{"formula": "HfZnCuAl", "sg": "F-43m", "xc": "HISS", "remark": "without LO-TO splitting", "top zone-centre optical mode [cm-1]": 249}
{"formula": "inverse Heusler Mn₂RuSn", "sg": "F-43m", "xc": "GGA-PBEsol", "remark": "doubtful", "electronic density of states near the Fermi level (within about 0.2 eV) [states/eV per atom]": 0.558, "average band velocity magnitude at EF [10⁵ m/s]": 1.883, "spin polarisation of the electronic states near the Fermi level [%]": 84.21, "largest atomic spin magnetic moment [μB]": 3.177}
{"formula": "CaWO4", "sg": "I41/a", "xc": "PET-MAD-S 1.6 (machine-learned potential)", "atomic volume [A^3/atom]": 13.0, "observed": "volume = 13.02 Å³/atom (298 K, diffraction)"}
{"formula": "GaSb", "xc": "LDA", "E_f [eV/atom]": -0.14, "observed": "formation enthalpy = -41.9 kJ/mol"}
{"formula": "SiC", "sg": "Imm2", "case": "at p = 8 GPa", "xc": "r²SCAN", "remark": "without LO-TO splitting", "top zone-centre optical mode [cm-1]": 938, "observed": "SiC (3C (zinc blende), F-43m) at ambient pressure: highest zone-centre phonon = 797.5 cm⁻¹ (292 K, FTIR reflectance)"}
{"formula": "rutile SnO₂", "case": "-4.5% [110] uniaxial strain", "xc": "GGA-PBEsol", "lowest zone-center optical phonon frequency (negative if imaginary) [cm-1]": 60.87, "average lattice thermal conductivity at room temperature [W/(m K)]": 29.39, "κph(300 K) perpendicular to the c axis [W/(m K)]": 26.21, "κL,c(300 K) [W/(m K)]": 35.75, "mean phonon thermal conductivity κph at room temperature, excluding phonon-isotope scattering [W/(m K)]": 30.52, "observed": "unstrained SnO2 (P42/mnm): thermal conductivity = 30.3 W/(m K) (ceramic, 311 K, 98% SnO2, bulk density 6.62 g/cm3), thermal conductivity = 98 W/(m K) (along c, 300 K); unstrained SnO2 (rutile, P42/mnm): thermal conductivity = 55 W/(m K) (in the basal plane)"}
{"formula": "ordered Na₀.₅Li₀.₅AuF₄", "sg": "C2/m", "case": "(001) biaxial strain, ε = +2.4%", "xc": "r²SCAN", "strain energy Es [meV per atom]": 3.564, "mean in-plane stress (negative in compression) [GPa]": 1.603}
{"formula": "Mg₃GaN₃", "sg": "P4/mmm", "xc": "SevenNet-0 (machine-learned potential)", "remark": "without LO-TO splitting", "top zone-centre optical mode [cm-1]": 715}
{"formula": "Ba₂IrO₄", "sg": "I4/mmm", "case": "-1% [110] uniaxial strain", "xc": "r²SCAN", "average lateral strain [%]": 0.317}
{"formula": "CsZnBiF₆", "sg": "P312", "case": "(10-10) biaxial strain, ε = -1%", "xc": "evGW0@PBEsol", "computed direct band gap [eV]": 8.071}
{"formula": "InGa2AlP4", "sg": "P-4m2", "case": "+1% biaxial strain in the (001) plane, other dimensions held", "xc": "r²SCAN", "strain energy Es [meV per atom]": 2.435, "mean in-plane stress (negative in compression) [GPa]": 1.828}
{"formula": "VCu2", "sg": "P6/mmm", "xc": "HSE06", "remark": "doubtful: it includes the strain energy of another functional's geometry", "E_f [eV/atom]": 0.16}
{"formula": "CaMoAsO₆", "sg": "P312", "xc": "GGA-PBEsol", "remark": "doubtful", "bulk modulus B [GPa]": 107}
{"formula": "Rh4AgLi", "sg": "Pmmm", "case": "+1.2% shear strain between [010] and [001]", "xc": "revTPSS", "electronic density of states near the Fermi level (within about 0.2 eV) [states/eV per atom]": 1.147}
{"formula": "Ba₂CaF₆", "sg": "Immm", "xc": "GGA-PBEsol", "G_VRH [GPa]": 24.51, "E_Hill [GPa]": 65.59, "Poisson's ratio (Voigt–Reuss–Hill average)": 0.338, "polycrystalline longitudinal sound velocity [km/s]": 4.662, "S-wave velocity of the polycrystalline material [km/s]": 2.307, "ΘD (elastic) [K]": 298.8}
{"formula": "Si₅C₃Ge₂", "sg": "Imm2", "xc": "GGA-PBEsol", "E_f [eV/atom]": 0.10}
{"formula": "YZnGa", "sg": "P6₃mc", "case": "at p = 8 GPa", "xc": "HSE06", "remark": "without LO-TO splitting", "top zone-centre optical mode [cm-1]": 241}
{"formula": "Zn6SeTe5", "sg": "Pmm2", "xc": "PET-MAD-S 1.6 (machine-learned potential)", "bulk modulus B [GPa]": 49}
{"formula": "TiIrPtAu", "sg": "Pmmm", "xc": "r²SCAN", "a-axis lattice constant [Å]": 3.810, "b [Å]": 3.944, "length of lattice vector c [Å]": 4.068, "ρ [g cm⁻³]": 17.17, "mean nearest-neighbour (NN) spacing [Å]": 2.742}
{"formula": "LaYGa2", "sg": "P4/mmm", "xc": "PET-OMat-S (machine-learned potential)", "lowest zone-center optical phonon frequency (negative if imaginary) [cm-1]": 77.29}
{"formula": "scheelite-type LuVO₄", "sg": "I4₁/a", "case": "at p = 10 GPa", "xc": "HSE06", "atomic volume [A^3/atom]": 10.8, "observed": "LuVO4 (I41/amd) at ambient pressure: volume = 12.80 Å³/atom (298 K, diffraction)"}
{"formula": "Zn₃Al", "sg": "P6₃/mmc", "xc": "rMS-RPBEl", "remark": "doubtful: it includes the strain energy of another functional's geometry", "E_f [eV/atom]": 0.05}
{"formula": "SrNbO₃", "sg": "R-3c", "xc": "mBEEF", "remark": "doubtful: it includes the strain energy of another functional's geometry", "E_f [eV/atom]": -3.07}
{"formula": "SnZn₃Te₄", "sg": "P-43m", "xc": "mBEEF", "electronic density of states near the Fermi level (within about 0.2 eV) [states/eV per atom]": 0.146}
{"formula": "LiSnNO", "sg": "R3m", "xc": "B1WC", "computed direct band gap [eV]": 2.112}
{"formula": "TeS₂", "sg": "P4₁2₁2", "xc": "GGA-PBEsol", "atomic volume [A^3/atom]": 25.1}
{"formula": "Ga₂GeSe", "sg": "I-42d", "xc": "revM06", "computed VBM–CBM gap [eV]": 2.53}
{"formula": "ordered Ba₀.₇₅Ca₀.₂₅Se", "sg": "Pm-3m", "xc": "r²SCAN", "electron band mass [mₑ]": 0.42}
{"formula": "W", "case": "-0.5% [111] uniaxial strain", "xc": "GGA-PBEsol", "intrinsic resistivity at 300 K [uOhm cm]": 5.1, "observed": "unstrained W (Im-3m): resistivity = 5.5 μΩ cm (bulk value)"}
{"formula": "Mo₄ZnGeC₂", "sg": "P-6m2", "xc": "LDA", "computed VBM–CBM gap [eV]": 0.00}
{"formula": "HfZr2N", "sg": "C2", "case": "+1% uniaxial strain along [100]", "xc": "r2SCAN+SOC", "electronic density of states near the Fermi level (within about 0.2 eV) [states/eV per atom]": 0.456, "strain energy Es [meV per atom]": 1.021, "σ (uniaxial, tension positive) [GPa]": 1.786}
{"formula": "Ba₂SrIn₂AsP₃", "sg": "Cm", "xc": "r2SCAN+D3(BJ)-ATM+SOC", "remark": "doubtful: it includes the strain energy of another functional's geometry", "mixing energy relative to Ba₂SrIn₂As₄ and Ba₂SrIn₂P₄ in the C2/m structure [meV per atom]": 5.380}